DFT results

According to HSE06, a neutral Au antisite on the Zn site (Au_Zn) (site 3 of 3) in Ba2PdAu3Zn4 (P-4m2, #115) (30-atom simulation cell) has an electronic DOS in a window of about ±0.4 eV centered on the Fermi energy of 0.375 states/eV per atom. At the HSE06 level, Ag2CoIrTe4 (P2/m, #10) (remark: doubtful: it includes the strain energy of another functional's geometry) shows an E_mix (ref. AgIrTe2 and AgCoTe2, both R-3m) of 6.830 meV per atom. At the LDA level, the (110) surface of TiMnIrSn (F-43m) (8.7 Å film) shows a maximum site-projected spin moment of 3.537 μB. According to MS1, S incorporated on the O sublattice (S_O) (next to 2 Ca and 2 Sn) in CaSnO3 (calcium tin oxide) (Pnma, #62) (substituted fraction x = 1/24) (remark: doubtful: it includes the strain energy of another functional's geometry) has a substitutional energy of 3.8 eV. According to rev-vdW-DF2, a sheet of PdF4 (Cmce) (1 layer) has a theoretical band-gap energy of 0.0 eV. According to LDA, 2H delafossite silver aluminum oxide has a theoretical max. energy gap near EF of 1.689 eV and a theoretical electronic gap between occupied and empty levels of 1.689 eV. As measured, AgAlO2 (β, cristobalite type) has a band gap of 2.83 eV. According to GW (G0W0@r²SCAN), CaBi2O6 (P-31m, #162) has a theoretical band-gap energy of 3.0 eV. According to r²SCAN, the (100) surface of UPAs (P4/nmm, #129) (9.5 Å thick film) has an electronic DOS in a window of about ±0.2 eV centered on the Fermi energy of 0.603 states/eV per atom, a spin polarization around the Fermi energy of 73.49 % and a maximum site-projected spin moment of 2.110 μB. According to HSE06, the (101) surface of epsilon-Ti2N (P42/mnm) (7.7 Å film) has a work function Φ of 3.0 eV. According to HSE06, HfTiAu2 (C2/m, #12) has an electronic DOS in a window of about ±0.4 eV centered on the Fermi energy of 0.373 states/eV per atom, a spin polarization around the Fermi energy of 1.49 %, a maximum site-projected spin moment of 1.314 μB and an E_mix (ref. TiAu and HfAu, both Pmma) of -71.99 meV per atom. At the LDA level, the (110) surface of Zr4NbPd3 (P4/mmm, #123) (12.0 Å thick film) shows an electronic DOS in a window of about ±0.2 eV centered on the Fermi energy of 1.166 states/eV per atom. At the PBEsol level, Ba2Au2SnAs (P-6m2) (remark: doubtful) shows an electronic DOS in a window of about ±0.4 eV centered on the Fermi energy of 0.461 states/eV per atom. At the r²SCAN level, the (110) surface of Sr2MgAg (P4/mmm, #123) (8.3 Å thick film) (remark: doubtful) shows an electronic DOS in a window of about ±0.2 eV centered on the Fermi energy of 0.801 states/eV per atom. At the r²SCAN+SOC level, the (11-20) surface of Sc2PBi (R-3m) (5.7 Å film) shows a γ_surf of 1.3 J/m^2. At the PET-MAD-S 1.6 (machine-learned potential) level, Be2C (beryllium carbide) (Fm-3m, #225) shows a V/N of 7 Å³ per atom. As measured, it has a volume of 6.77 Å³/atom (diffraction). At the vdW-DF-cx level, Ti2Rh (I4/mmm, #139) shows an electronic DOS in a window of about ±0.4 eV centered on the Fermi energy of 0.656 states/eV per atom.